Zr4AuCu (space group I422) by EAM (force field) -> elastic tensor component C11 112.9 GPa, elastic tensor component C12 117.6 GPa, elastic tensor component C13 93.99 GPa, elastic tensor component C33 150.0 GPa, elastic tensor component C44 30.59 GPa
cesium gold bromide (Cs2AuBr) (space group R-3m), with the lattice vectors of Cs2AuCl by B1WC -> calculated electronic band gap 3.71 eV
Sr4SbBiO (space group I4mm) by PET-MAD-S 1.6 (machine-learned potential) -> elastic tensor component C44 24.65 GPa, Poisson's ratio (Voigt–Reuss–Hill average) 0.201, vL (polycrystal) 3.720 km s⁻¹, aggregate shear-wave velocity VS 2.275 km s⁻¹, θD^el 237.3 K
dehydroxylated pyrophyllite (Al2Si4O11) by HSE06+D3(BJ) -> calculated electronic band gap 6.18 eV
Pd-Au-In compound Pd2AuIn (space group P4/mmm) by PBEsol (remark: without LO-TO splitting) -> highest optical phonon frequency at Γ 187 cm⁻¹
Ca2AlTaO6 (space group Fm-3m) by r²SCAN -> mean atomic volume 11.3 Å3/atom
magnesium silver tin selenide (MgAg2SnSe4) (space group P-42m), with the lattice vectors of MgAg2SnS4 by SevenNet-l3i5 (machine-learned potential) (remark: without LO-TO splitting) -> highest optical phonon frequency at Γ 341 cm⁻¹
SnTeS4 (space group C2/m) by PET-OMAD-S+D3(BJ) (machine-learned potential) (remark: without LO-TO splitting) -> highest optical phonon frequency at Γ 329 cm⁻¹
Ga6P2AsSb3 (space group P3m1), +3.6% uniaxial strain along [0001] by r²SCAN -> lattice parameter along the a axis 4.104 Å, c lattice constant 20.94 Å, theoretical density 5.004 g cm⁻³, average nearest-neighbor distance 2.508 Å, min. Ga–1NN distance 2.410 Å, first-shell Ga bond distance (max.) 2.729 Å
Pb4P2IBr (space group P2/m) by PBEsol+SOC -> G_VRH 20.10 GPa, VRH Young's modulus 52.14 GPa, Poisson's ratio (Voigt–Reuss–Hill average) 0.297, vL (polycrystal) 2.992 km s⁻¹, aggregate shear-wave velocity VS 1.608 km s⁻¹, θD^el 173.4 K
AlPS2Se2 (space group P1) by r²SCAN -> conduction-band effective mass 0.77 m_0
Cd3STe2 (space group P-3m1) by PBEsol -> formation energy per atom -0.32 eV per atom
CaTlO6I (space group P312) by PBEsol -> lowest zone-center optical phonon frequency (negative if imaginary) 51.25 cm⁻¹, mean high-frequency relative permittivity 4.037, isotropically averaged refractive index n(λ → ∞) 2.009
calcium cobalt silicide (CaCo2Si2) (space group I4/mmm) by LDA -> mean atomic volume 14.2 Å3/atom
potassium scandium sulfide (KScS2) (space group R-3m) by DD-r2SCANH -> calculated electronic band gap 3.30 eV
HfTiSi2C4 (space group P3m1) by r2SCAN+D3(BJ) -> lowest zone-center optical phonon frequency (negative if imaginary) 44.66 cm⁻¹, mean high-frequency relative permittivity 11.04, isotropically averaged refractive index n(λ → ∞) 3.323
barium zirconium nitride (BaZrN2) (space group P4/nmm) by HISS -> calculated electronic band gap 2.62 eV [measured: band gap = 1.97 eV (polycrystal, optical absorption edge)]
CsNa2InCl6 (space group R3) by LDA -> mean atomic volume 26.1 Å3/atom
Mo-Pt-Ni compound MoPtNi2 (space group I4/mmm) by HISS -> mean atomic volume 12.6 Å3/atom
Y-Ir-Cu-Al compound Y3Ir2CuAl3 (space group P-62m), with the lattice vectors of Y3Ni2CuAl3 by HISS -> mean density of states in a window of roughly ±0.2 eV centred on EF 0.407 states/eV per atom
Ta-In compound Ta3In (space group P63/mmc) by HSE06 -> mean density of states in a window of roughly ±0.2 eV centred on EF 0.829 states/eV per atom
HgB2C8N8 (space group P-3m1), biaxial ε∥ = -1.5%, (0001) plane by PET-MAD-S 1.6+D3(BJ) (machine-learned potential) -> lowest zone-center optical phonon frequency (negative if imaginary) 35.02 cm⁻¹
FeV (space group Pm-3m), -2% biaxial strain in the (001) plane by PBEsol -> mean atomic volume 11.3 Å3/atom [measured: unstrained FeV (Pm-3m): volume = 12.32 Å³/atom (diffraction)]
barium strontium calcium selenide (BaSr2CaSe4) (space group P2/m), with the lattice vectors of BaSr2CaTe4 by DD-r2SCANH -> calculated Eg^dir 3.770 eV